compound  space group  case  measured  theory  remark  theoretical bandgap energy [eV]
Zn<sub>23</sub>Mg<sub>12</sub>CaO<sub>36</sub>  #8  -  -  r2SCANh  -  2.97
Sb4(TeO4)(PO4)3  Cm  -  -  hybrid DFT (HSE06)  -  1.78
calcium selenite  #14  -  -  hybrid DFT (HSE06)  -  5.82
strontium pyroborate  #14  -  -  hybrid DFT (HSE06)  -  6.09
NbTaLi<sub>2</sub>O<sub>6</sub>  #146  -  -  G0W0 with spin-orbit coupling  -  5.42
MgNa<sub>2</sub>Cl<sub>4</sub>  #55  -  -  evGW0  -  8.71
Y<sub>3</sub>RuP<sub>4</sub>O<sub>16</sub>  #1  -  -  DFT (r2SCAN)  -  1.57
monoclinic aluminum niobate  #12  start: r²SCAN  -  GW (G0W0@r2SCAN)  -  6.06
calcium orthogermanate  #227  -  -  hybrid DFT (HSE06)  -  4.15
NiMgGe  #62  -  -  hybrid DFT (HSE06)  -  0.00
Hg<sub>7</sub>HfAs<sub>16</sub>  #1  -  -  hybrid DFT (HSE06)  -  0.00
CaAl2P2  R-3m  -  -  hybrid DFT (HSE06)  -  0.83
Hf<sub>7</sub>BaAsO<sub>16</sub>  #1  -  -  DFT (r2SCAN)  -  1.44
HoSbTe<sub>3</sub>  #160  -  -  hybrid DFT (HSE06)  4f levels left out  1.10
CaCs<sub>2</sub>Te<sub>2</sub>  #72  -  -  hybrid DFT (HSE06)  -  2.93
M-yttrium tantalate  #15  start: r²SCAN  band gap 5.0 eV (transmittance)  GW (G0W0@r2SCAN)  -  6.35
Sc<sub>2</sub>SiP  #63  -  -  r2SCAN+rVV10  -  0.00
Sc<sub>16</sub>Ge<sub>15</sub>MoO<sub>56</sub>  #166  -  -  hybrid DFT (HSE06)  -  2.11
AlSiCN  #156  -  -  hybrid DFT (HSE06)  -  4.43
Tb5Zn4Tl  R-3m  -  -  DFT (r2SCAN)  4f levels left out  0.00
Zn<sub>2</sub>CdMgTe<sub>4</sub>  #121  -  -  DD-RSH-CAM with spin-orbit coupling  -  2.44
NbCu<sub>16</sub>Bi<sub>7</sub>O<sub>32</sub>  #5  -  -  r2SCAN+U  -  0.43
spinel zinc thioaluminate  -  -  band gap 3.42 eV (spinel)  hybrid DFT (HSE06)  -  3.44
AlZn<sub>2</sub>O<sub>2</sub>N  #36  -  -  TASK  -  3.11